Simulation summary

Calculations on Bi6O8S (R-3) with DFT (PBEsol) yield a me* of 0.40 m₀.
With DFT (PBEsol), we obtain for Au4Ag2Sn3 (C2/m) a lowest optical phonon frequency at Γ (imaginary shown as negative) of 22.97 cm-1.
With r²SCAN+D3(BJ), we obtain for C8H32N4O16P4 (I-4) (at 4 GPa) a ΔV/V of -13.01 %.
Calculations on γ-molybdenum monocarbide (P-6m2) ((0001) biaxial strain, ε = +1.5%) with DFT (LDA) yield a density of states within about 0.2 eV of the Fermi energy of 0.216 states/eV per atom, a Fermi-surface average of vF of 5.759 10⁵ m/s, a strain energy of 10.92 meV per atom and a half-trace of the in-plane stress tensor (compression negative) of 11.72 GPa.
With SCAN, we obtain for TaV2Si6 (C222) (remark: doubtful: it includes the strain energy of another functional's geometry) a formation enthalpy of -0.41 eV per atom.
Calculations on AgC5N6H3 (P21/c) (under uniaxial strain of -1.2% in the [001] direction) with DFT (r2SCAN) yield a b of 12.66 Å, a unit-cell edge length c of 14.33 Å, a volumetric mass density of 2.623 g/cm3, a nearest-neighbor distance averaged over all atoms of 1.294 Å, a shortest H–X distance (X in the first shell) of 1.082 Å and a d_max from H to its first coordination shell of 1.085 Å. As measured, AgC5N6H3 (P21/c) has a = 3.546, b = 12.373, c = 14.679 Å (single crystal, single-crystal X-ray diffraction, on the paper's own axes).
With hybrid DFT (HSE06), we obtain for Bi3SbTe6 (R-3m) (at 4 GPa) a theoretical electronic band gap of 0.45 eV.
Calculations on Ni5Cu (P-6m2) with DFT (LDA) yield a theoretical electronic band gap of 0.00 eV.
With hybrid DFT (HSE06), we obtain for BaCo2F6 (P-31m) a largest atomic spin magnetic moment of 2.641 μB and a median energy of optical transitions of 16.60 eV.
Calculations on RhIn2 (I4/mcm) with DFT (LDA) (remark: doubtful: it includes the strain energy of another functional's geometry) yield a formation enthalpy of -0.34 eV per atom.
Calculations on MgLiCuSiSTe3 (P1) with evGW@r²SCAN yield a threshold energy for strong absorption (10 per micrometer) of 3.023 eV, a power reflection coefficient at 589 nm of 21.37 %, a refractive index at 589 nm of 2.719, a k (589 nm) of 0.000, a refractive index at 193 nm of 2.445 and a k (193 nm) of 1.849.
Calculations on Mn2Fe3Pt2Ni3 (P4/mmm) with PET-OMat-S (machine-learned potential) (remark: not the ground state; without LO-TO splitting) yield a top zone-centre optical mode of 257 cm-1.
Calculations on Mn3Sn (P63/mmc) (at 6 GPa) with DFT (PBEsol) yield a magnetization M of 1.21 μB/atom.
Calculations on Ti4CrAlN2 (P-6m2) with PBEsol+SOC yield a theoretical electronic band gap of 0.00 eV.
Calculations on Rh2CoCuAl4 (R-3m) with DFT (PBEsol) yield a lowest optical phonon frequency at Γ (imaginary shown as negative) of 105.1 cm-1.
With PET-OMat-S (machine-learned potential), we obtain for TaNb10 (C2/m) (at 10 GPa) a V/N of 17.3 Å^3/atom.
With SevenNet-0 (machine-learned potential), we obtain for K2NaYCl6 (R-3) (+3% biaxial strain in the (0001) plane) a strain energy of 4.832 meV per atom and a half-trace of the in-plane stress tensor (compression negative) of 0.836 GPa.
With DFT (r2SCAN), we obtain for TiCo2NiSi5 (P3m1) a lattice parameter a of 3.816 Å, a unit-cell edge length c of 9.405 Å, a volumetric mass density of 5.109 g/cm3 and a nearest-neighbor distance averaged over all atoms of 2.310 Å.
Calculations on YPdTl (P-62m) with DFT (r2SCAN) yield a formation enthalpy of -0.74 eV per atom.
With MACE-MPA-0 (machine-learned potential), we obtain for Ta3WFe2 (P4/mmm) a formation enthalpy of -0.12 eV per atom.
Calculations on CaMg2S3 (C2/m) with DFT (r2SCAN) yield a V/N of 19.4 Å^3/atom.
Calculations on B5PAs3Sb (R3m) ((0001) biaxial strain, ε = -1%) with DFT (PBEsol) yield a strain energy of 3.200 meV per atom and a half-trace of the in-plane stress tensor (compression negative) of -3.645 GPa.
Calculations on Ca2LaPt2PdGa3 (Amm2) (at 6 GPa) with DFT (r2SCAN) yield a V/N of 19.3 Å^3/atom.
Calculations on Ba2CaTe3 (P-3m1) with OFR2 yield a V/N of 38.2 Å^3/atom.